Computed values

| compound | space group | case | method | remark | result | observed |
|---|---|---|---|---|---|---|
| C3 Ta1 W2 | No. 6 | - | WC | - | density of states within about 0.4 eV of the Fermi energy 0.465 states/eV per atom | - |
| CdI2-type magnesium bromide | - | - | PBEsol+D3(BJ) | - | ΔEf -1.91 eV atom⁻¹ | formation enthalpy -524.26 kJ/mol, or -1.8112 eV/atom (single crystal, 298 K, solution calorimetry) |
| (010)-oriented C1 N2 Nb1 Ti2 surface | No. 44 | slab thickness = 4.3 Å | PBEsol | - | surface energy σ 1.69 J/m^2 | - |
| (101̄0)-oriented Co2 Pd1 surface | No. 194 | slab thickness = 14.5 Å | PET-OMat-S (machine-learned potential) | - | surface energy σ 1.91 J/m^2 | - |
| Au1 Ge1 Y1 | No. 186 | - | PET-OMat-S (machine-learned potential) | - | cell volume per atom 21.2 Å³/atom | volume 20.52 Å³/atom (diffraction) |
| Sc2 Se1 Te2 | No. 166 | isolated sheet, 3-layer-thick film | PBE+D2 | - | density of states within about 0.2 eV of the Fermi energy 0.111 states/eV per atom | - |
| Ga1 In1 S2 | No. 160 | - | vdW-DF | - | K0 23 GPa | - |
| La1 Pd2 Pt3 | No. 65 | - | PBE | - | density of states within about 0.4 eV of the Fermi energy 0.702 states/eV per atom | - |
| (100)-oriented Lu4 O1 S5 surface | No. 5 | slab thickness = 4.9 Å | PBEsol | - | E_vac − E_VBM 5.37 eV | - |
| Mg2ZnO3 | P21/m | neutral O vacancy (next to 3 Mg and 3 Zn), 24-atom cell, from the pure elements | revTPSS | doubtful: it includes the strain energy of another functional's geometry | formation energy 5.02 eV | - |
| TaVO5 | Pmn21 | (100) surface, 3.8 Å film | PBE | - | EA 4.72 eV | - |
| As1 B1 Ga1 P1 | No. 156 | neutral point defect P_B, 36-atom supercell, referenced to the pure elements | PBEsol | - | formation energy 0.83 eV | - |